First-principles data

1. ZnSnO2 (Imma): PBE+D3(BJ) orientationally averaged effective hole mass (harmonic average) 0.940 mₑ
2. Sr2TiPbO6 (Fm-3m): WC orientationally averaged effective hole mass (harmonic average) 1.189 mₑ, Hill-averaged shear modulus G<sub>H</sub> 70.52 GPa, E<sub>VRH</sub> 183.4 GPa, elastic modulus C<sub>11</sub> 296.4 GPa, elastic modulus C<sub>12</sub> 81.18 GPa
3. NiAl (R-3m, No. 166): EAM (force field) (remark: doubtful: it relaxed to a cell whose proportions differ from the given one's by over 8%) volume per atom 13.7 Å³ per atom; vs measured: NiAl (Pm-3m): volume 11.96 Å³/atom (diffraction)
4. ZrTiO4 (I-4m2), -1.6% biaxial strain in the (001) plane: GGA-PBE (remark: without LO-TO splitting) ω<sub>max</sub>(Γ) 668 cm-1; vs measured: unstrained ZrTiO4 (alloy, Pbcn): highest zone-centre phonon 799 cm⁻¹ (Raman spectroscopy)
5. K<sub>3</sub>Re<sub>2</sub>OBr<sub>10</sub> (I4/mmm, No. 139), -3% strain applied along the [001] axis: GGA-PBEsol average lateral strain 1.373 %
6. RuVO3 (R3c): PBE+rVV10L (remark: not the ground state) magnetization M 0.00 μ_B/atom
7. Sc2GaN3 (I4/mmm): LDA (remark: without LO-TO splitting) ω<sub>max</sub>(Γ) 665 cm-1
8. 3C-SiC (F-43m): GW (G₀W₀@PBEsol) calculated direct band gap 5.613 eV; vs measured: smallest direct gap 6.0 eV (3C, 298 K)
9. InAl3P2As2 (Pmm2), +3% biaxial strain in the (010) plane, other dimensions held: MACE-MPA-0 (machine-learned potential) strain energy E<sub>s</sub> 23.26 meV atom⁻¹, average of the two in-plane principal stresses (tension taken as positive) 4.982 GPa
10. PbHg2SnO5 (P3m1): LAK calculated bandgap energy 0.00 eV
11. Fe<sub>2</sub>CoPd<sub>5</sub> (P4/mmm, No. 123), +1.5% biaxial (100) strain at constant perpendicular cell length: BLYP magnetization M 1.21 μ_B/atom
12. ordered W<sub>0.5</sub>Mo<sub>0.5</sub>O<sub>3</sub> (P4mm, No. 99), (001) biaxial strain, ε = +2%: MACE-MPA-0 (machine-learned potential) volume per atom 14.9 Å³ per atom
13. ABW-type CsAlSiO<sub>4</sub>, [010]–[001] shear strain: +1.2%: GGA-PBEsol strain energy E<sub>s</sub> 0.315 meV atom⁻¹, shear stress 0.535 GPa
14. KBiSn<sub>2</sub>O<sub>6</sub> (Amm2, No. 38): GGA-PBE effective mass of electrons 0.31 mₑ
15. TlPO<sub>3</sub> (P-42<sub>1</sub>c, No. 114), +0.5% strain applied along the [001] axis: GGA-PBEsol calculated direct band gap 3.401 eV
16. Nb<sub>3</sub>Al<sub>3</sub>C<sub>5</sub> (P6<sub>3</sub>/mmc, No. 194): PET-MAD-S 1.6 (machine-learned potential) Hill-averaged shear modulus G<sub>H</sub> 135.0 GPa, E<sub>VRH</sub> 333.1 GPa, elastic modulus C<sub>11</sub> 402.5 GPa, elastic modulus C<sub>12</sub> 162.0 GPa, elastic modulus C<sub>13</sub> 114.6 GPa, elastic modulus C<sub>33</sub> 313.3 GPa
17. Zr<sub>6</sub>AlSb (C2/m, No. 12), (001) biaxial strain, ε = -1%: GGA-PBEsol mean density of states in a window of roughly ±0.2 eV centred on E<sub>F</sub> 1.115 states/eV per atom, strain energy E<sub>s</sub> 1.475 meV atom⁻¹, average of the two in-plane principal stresses (tension taken as positive) -0.924 GPa
18. Rb4CaNi3F12 (R-3m): PBE+U magnetization M 0.30 μ_B/atom
19. WMoS<sub>2</sub>Se<sub>2</sub> (Pm, No. 6), (001) biaxial strain, ε = -3%: HSE06@PBE calculated bandgap energy 1.46 eV; vs measured: WMoS2Se2 (alloy, P63/mmc): optical gap 1.74 eV (nanostructure, UV-Vis absorbance)
20. KBBF (KBe<sub>2</sub>BO<sub>3</sub>F<sub>2</sub>): r²SCAN volume per atom 11.6 Å³ per atom; vs measured: volume 11.78 Å³/atom (diffraction)
21. 4H-Au (P6<sub>3</sub>/mmc, No. 194): TPSS volume per atom 17.5 Å³ per atom; vs measured: Au (Fm-3m): volume 16.88 Å³/atom (293 K, diffraction)
22. InSn (P6<sub>3</sub>/mmc, No. 194), +1% biaxial (11-20) strain at constant perpendicular cell length: PBE+D3(BJ) lowest zone-centre optic mode frequency (negative when imaginary) 69.37 cm-1
23. Ti<sub>2</sub>Nb<sub>2</sub>CN<sub>3</sub> (I4/mmm, No. 139), [110]–[001] shear strain: +1.2%: LDA mean density of states in a window of roughly ±0.2 eV centred on E<sub>F</sub> 0.407 states/eV per atom, strain energy E<sub>s</sub> 0.713 meV atom⁻¹, shear stress 1.904 GPa
24. Fe<sub>2</sub>Co<sub>3</sub>Ni<sub>3</sub> (P-4m2, No. 115), (001) biaxial strain, ε = +1%: GGA-PBEsol mean density of states in a window of roughly ±0.2 eV centred on E<sub>F</sub> 0.746 states/eV per atom, spin polarisation near the Fermi level -42.12 %, largest local magnetic moment (spin contribution) 2.655 μB
25. HfSiC<sub>2</sub> (P6<sub>3</sub>mc, No. 186), -2.25% biaxial (0001) strain at constant perpendicular cell length: HSE06@PBE calculated bandgap energy 1.44 eV
26. Cd<sub>4</sub>SnS<sub>3</sub>Te<sub>2</sub> (I4mm, No. 107), in the Pb<sub>4</sub>SnS<sub>3</sub>Te<sub>2</sub> lattice: LDA mean density of states in a window of roughly ±0.2 eV centred on E<sub>F</sub> 0.259 states/eV per atom
27. Fe<sub>2</sub>Si<sub>3</sub> (P-4c2, No. 116): GGA-PBEsol volume per atom 11.7 Å³ per atom
28. Pd<sub>3</sub>Ag<sub>3</sub>Sn<sub>2</sub> (Pmm2, No. 25): PET-MAD-S 1.6 (machine-learned potential) lowest zone-centre optic mode frequency (negative when imaginary) 62.11 cm-1
29. ScGaAl2N4 (Pm): GGA-PBEsol formation energy -1.30 eV per atom
30. ordered In<sub>0.75</sub>Ga<sub>0.25</sub>N (Pm, No. 6): HSE calculated bandgap energy 1.03 eV
31. Fe3Al (Fm-3m): GGA-PBE volume per atom 11.9 Å³ per atom
32. Mg2MnZnO4 (P4mm): GGA-PBEsol (remark: not the ground state) density 4.948 g/cc, mean nearest-neighbor separation 2.114 Å, a 3.005 Å, c-axis lattice parameter 8.658 Å, average Mn-site bond length (6 nearest neighbors) 2.159 Å